compound, symmetry, case, functional, cell length a [Å], cell parameter along the b axis [Å], lattice constant c [Å], ρ [g/cm^3], mean NN distance [Å], min. Li–1NN distance [Å], lab value
NbLi4KO5, "P-1, no. 2", (001) plane strained biaxially by +1.5%, PBEsol, 5.848, 5.979, 8.112, 3.281, 1.997, 1.913, "NbLi4KO5 (P-1): a = 8.169, b = 5.922, c = 5.897 Å (single crystal, X-ray diffraction, on the paper's own axes)"